Computed values

| Crystal | Space group | Case | observed | Functional | Remark | Result |
|---|---|---|---|---|---|---|
| Ta3Ge2Si4 | C2 | (001) slab, 20.0 Å slab | - | MACE-MPA-0 (machine-learned potential) | - | E_surf 1.61 J/m2 |
| MgSiN2 | R-3m | (11-20) slab, 8.5 Å slab | - | DFT-LDA | - | conduction band minimum below the vacuum level 2.51 eV |
| NbWTeS3 | - | free-standing 2D crystal | - | DFT-LDA | - | mixing energy relative to isostructural NbWS4 and NbWTe4 sheets 10.29 meV/atom |
| Heusler MnNi2Sn | Fm-3m | - | saturation moment per atom 1 μB (L2_1 Heusler, 3 K, SQUID M(H) extrapolated from 7 T) | DFT (r2SCAN) | - | magnetization M 1.10 Bohr magnetons per atom |
| Pb2TiTaO6 (lead titanium tantalum oxide) | P4/mmm | neutral Pb vacancy (V_Pb), 30-atom supercell | - | DFT (r2SCAN) | - | near-Fermi-level density of states (DOS, window half-width ≈ 0.4 eV) 0.150 states/eV per atom |
| RuTe2 (ruthenium telluride) | Pa-3 | (001) slab, 12.9 Å slab | bulk RuTe2 (Pa-3): band gap 0.39 eV (single crystal, optical absorption) | PBE0@PBE | - | calculated band gap Eg 1.56 eV |
| ordered Ga0.5Al0.5P | P3m1 | Si on the P site (Si_P) (next to 3 Al and 1 Ga), sublattice concentration 1/18 | - | DFT (PBEsol) | - | substitutional energy 2.39 eV |
| stumpflite (PtSb) | - | (10-10) slab, 14.6 Å slab | - | DFT (PBE) | - | electron work function 4.48 eV |
| NbSnS4 (niobium tin sulfide) | P-3m1 | Al on the Sn site (Al_Sn), sublattice concentration 1/4 | - | r2SCAN+D3(BJ) | - | near-Fermi-level density of states (DOS, window half-width ≈ 0.4 eV) 0.433 states/eV per atom |
| B2 TiRu | Pm-3m | - | volume 14.42 Å³/atom (diffraction) | DFT (PBE) | - | atomic volume 14.6 A^3/atom |
| GeSb2Se2Te2 | R3m | - | - | DFT (PBE) | - | calculated direct gap Eg,dir 0.556 eV |
| BAlSb2 | R3m | (11-20) slab, 4.0 Å slab | - | DFT (r2SCAN) | - | IP 5.38 eV |
| zinc-blende ZnS | F-43m | - | band gap 3.6 eV (β, 0 K) | HSE06@PBE | - | calculated direct gap Eg,dir 3.166 eV |
| NbSnS2 (niobium tin sulfide) | P6_3/mmc | N on the S site (N_S), sublattice concentration 1/16 | - | DFT (PBEsol) | doubtful | near-Fermi-level density of states (DOS, window half-width ≈ 0.4 eV) 0.363 states/eV per atom |
| Mg-La-Pr compound Mg8LaPr3 | P-4m2 | - | - | PET-OMat-S (machine-learned potential) | - | polycrystalline shear modulus in the Voigt-Reuss-Hill approximation 14.56 GPa; VRH Young's modulus 38.46 GPa; highest zone-center phonon frequency of the computed cell 301.1 cm⁻¹; alloy formation enthalpy from the Fd-3m parent compounds Mg2Pr and Mg2La 0.465 meV/atom; polycrystalline Poisson's ratio ν (Hill average) 0.321; polycrystalline longitudinal elastic wave velocity vl 3.820 km s⁻¹ |
| ordered Zr0.5Ti0.5O2 | P2_1/m | (010) slab, 5.8 Å slab | - | AM05 | - | conduction band minimum below the vacuum level 3.33 eV |